Computed values

- delafossite AlAgO2 (R-3m, #166), at 3 GPa: PET-OMAD-S (machine-learned potential) volume 10.8 Å³/atom; vs expt.: AlAgO2 (P63/mmc) at ambient pressure: volume = 11.09 Å³/atom (diffraction)
- Sb4Se3 (R-3m, #166): PET-OMat-S+D3(BJ) (machine-learned potential) (remark: without LO-TO splitting) top optical phonon 187 cm-1
- CdAg2GeTe4 (I-42m, #121): MACE-MPA-0 (machine-learned potential) volume 33.5 Å³/atom
- ZnHg3STe3 (R3m, #160), +1.2% biaxial strain in the (11-20) plane: HSE06 hybrid DFT theoretical smallest direct gap 0.438 eV, energy relative to the unstrained cell 2.126 meV/atom, mean in-plane stress, positive in tension 0.906 GPa
- Ag3LuBr6 (R3), on the lattice of Na3LuBr6: r2SCAN meta-GGA lowest optical phonon at the zone centre (negative if imaginary) 18.97 cm⁻¹, mean electronic relative permittivity 3.805, long-wavelength refractive index (mean over directions) 1.951, birefringence (extraordinary less ordinary index) -0.211
- SrCaHf2O6 (Imm2): HSE06 hybrid DFT theoretical smallest direct gap 5.757 eV
- MgPb2SnSe2S2 (P2/m): LC-ωPBE (remark: doubtful: the cell and its end members may not have kept one structure) energy of mixing from MgPb2SnS4 and MgPb2SnSe4 in the P2/m structure 20.24 meV/atom
- PdPtMgSi (Pmmm, #47): HSE12s+SOC density of states within about 0.2 eV of the Fermi level 0.319 states/eV per atom, mean Fermi velocity 8.601 10⁵ m/s
- PdPtHfSc (F-43m, #216): GGA-PBEsol elastic Debye temperature 229.0 K
- MgAu2SrGe (Imm2, #44): HSE06 hybrid DFT energy of formation -0.55 eV/atom
- rhombohedral NbKO3 (R3m, #160), +3% uniaxial strain along [11-20]: DFT-LDA volume 12.6 Å³/atom; vs expt.: unstrained NbKO3 (P4mm): volume = 12.98 Å³/atom (diffraction)
- Zr2Ta (I4/mmm, #139): optB86b-vdW density of states within about 0.2 eV of the Fermi level 1.651 states/eV per atom